DFT results

PBEsol predicts that silicon substituting for arsenic (Si_As) in tetragonal InAs (indium(III) arsenide) in I-4m2 (1-in-16 doping, with -3% equibiaxial strain parallel to (001)) has a calculated gap between filled and empty levels of 0.000 eV.

PBE0@PBE predicts that a freestanding sheet of monoclinic ordered GeSe0.5Te0.5 in P2_1/m (1-layer) has an electron affinity of 3.21 eV.

PBE predicts that bromine substituting for selenium (Br_Se) (site 3 of 4) in trigonal MoSSe in P3m1 (8.33% Br doping) (remark: doubtful) has a net spin moment of the cell of 0.004 μB and a largest spin moment on one atom of 0.001 μB.

r2SCAN gives a neutral germanium monovacancy (V_Ge) (site 1 of 4) in monoclinic Sn5Ge7 in C2 (24-site supercell) a mean outward shift of the defect site's first shell of neighbours of -0.088 Å and a largest shift of a host atom of 0.922 Å.

PET-OMat-S (machine-learned potential) predicts that AlInGaAs3 in Cc has a shear modulus (Hill average) of 32.65 GPa, a Young's modulus (Hill average) of 82.42 GPa, a highest zone-centre vibration of the computed cell of 336.7 cm⁻¹, an energy of mixing from In2GaAs3 and Al2GaAs3 in the Imm2 structure of 3.064 meV/atom, a Poisson's ratio (Hill average) of 0.262 and a Vickers hardness (empirical estimate) of 4.930 GPa.

PBE predicts that a neutral H interstitial in GaAl2As3 in P3m1 (24-atom cell) has a calculated widest gap near the Fermi level of 1.153 eV and a calculated gap between filled and empty levels of 0.000 eV.

PBE0@PBE gives a (110)-oriented surface of zinc-blende Si0.5Ge0.5 (6.0 Å film with H-terminated surfaces) an ionization potential of 5.48 eV.

WC predicts that the (100) surface of Cd3Hg2SeTe4 in I-4m2 (4.6 Å film) has an electron affinity of 3.56 eV.

PBE gives a (001)-oriented surface of orthorhombic MnCoSi in Pnma (10.2 Å thick film) a work function of 3.93 eV.

TPSS predicts that a neutral arsenic monovacancy (V_As) in trigonal In3P2As in P3m1 (24-atom cell, chemical potentials of the pure elements) (remark: doubtful: it includes the strain energy of another functional's geometry) has a formation energy of 2.18 eV.

PBEsol gives nickel substituting for cobalt (Ni_Co) in Heusler FeCo2In in Fm-3m (1 in every 16 substituted) a lattice constant a of 5.890 Å, a mean distance from the doped site to its 8 nearest neighbours of 2.566 Å and a change in volume per atom of 0.345 %.

PBE predicts that a (010)-oriented surface of orthorhombic InBr (indium monobromide) in Cmcm (18.1 Å thick film) has an ionization potential of 4.68 eV.

Experiment gives bulk SiO2 (P42/mnm) an optical gap of 8.75 eV (single crystal, 290 K, optical absorption threshold). HSE06@PBE gives a (0001)-oriented surface of α-quartz silicon dioxide in P3_121 (9.2 Å thick film) a calculated smallest direct gap of 5.538 eV.

LDA gives the (110) surface of Sc2PtZn in Fm-3m (4.6 Å film) a density of states within about 0.2 eV of the Fermi level of 1.137 states/eV per atom.

PET-OMat-S (machine-learned potential) gives a (11-20)-oriented surface of trigonal PtNiSi in P3m1 (5.8 Å thick film) a surface energy of 1.61 J/m².

r2SCAN gives phosphorus substituting for sulfur (P_S) (4-fold site) in orthorhombic AgTaS3 in Cmcm (16.7% P doping) (remark: doubtful) a density of states within about 0.4 eV of the Fermi level of 0.243 states/eV per atom.

PBE+D3 predicts that tetragonal ordered Cs0.5K0.5HF2 in I422 (remark: doubtful) has a hole mass (harmonic mean over directions) of 4.181 m_e.

PBEsol predicts that monoclinic Y3InO6 in Pc (remark: doubtful) has a hole mass (harmonic mean over directions) of 2.444 m_e.

LDA predicts that a freestanding sheet of rhombohedral InSbSeTe2 in R3m (1-layer) has a formation energy of -0.16 eV per atom.

PBE gives Si substituting for Bi in a sheet of BiTeI (under +0.75% of biaxial strain in its plane, 14.3% Si) (remark: doubtful) an electron affinity of 4.89 eV.

r2SCAN predicts that the (100) surface of Hf4N3 in I4/mmm (4.5 Å film) has a surface energy of 1.69 J/m².

In the lab, SnSb (phase not stated) shows a band gap of 0 eV (a metal, no gap). PBEsol predicts that rock-salt SnSb in Fm-3m has a calculated band gap of 0.00 eV.

In experiments on VO2 (P42/mnm), the formation enthalpy is -713 kJ/mol (tetragonal). PBE predicts that rutile VO2 in P42/mnm has a formation energy of -2.37 eV per atom.

r2SCAN gives a (110)-oriented surface of tetragonal Mn2CoPd in P4/mmm (8.3 Å thick film) a calculated band gap of 0.00 eV.

r2SCAN gives a neutral native magnesium interstitial (Mg_i) in monoclinic MgCoO2 in Pc (32-site supercell) a calculated widest gap near the Fermi level of 0.475 eV and a calculated gap between filled and empty levels of 0.475 eV.

PBE gives a (101)-oriented surface of tetragonal Li2PdH4 in I4/mmm (14.7 Å thick film) a distance between the film's outermost nuclei of 12.91 Å and a shortest distance between two atoms of 1.643 Å.

r2SCAN gives the (100) surface of BeCdSn2P4 in I-4 (11.3 Å film) an ionization potential of 5.07 eV.

PBE predicts that neutral bromine on the iodine site (Br_I) in a sheet of ordered YCI0.5Br0.5 (24-site supercell) (remark: doubtful) has a work function of 4.54 eV.

AM05 gives vanadium substituting for tungsten in tetragonal ordered W0.5Mo0.5GeSi in P4mm (1 in every 4 substituted) a density of states within about 0.4 eV of the Fermi level of 0.244 states/eV per atom.

AM05 predicts that neutral silicon on the tin site (Si_Sn) in trigonal ordered Ge0.5SiSn0.5C in P3m1 (24-atom cell, chemical potentials of the pure elements) (remark: doubtful: it includes the strain energy of another functional's geometry) has a formation energy of -1.22 eV.

LDA gives a (110)-oriented surface of tetragonal Ta2VC3 in I4/mmm (8.8 Å thick film) a density of states within about 0.2 eV of the Fermi level of 0.479 states/eV per atom.

PET-MAD-S 1.6 (machine-learned potential) predicts that monoclinic Be6Te5S in Cm has a transverse speed of sound in a polycrystal of 3.005 km/s and an elastic Debye temperature of 358.0 K.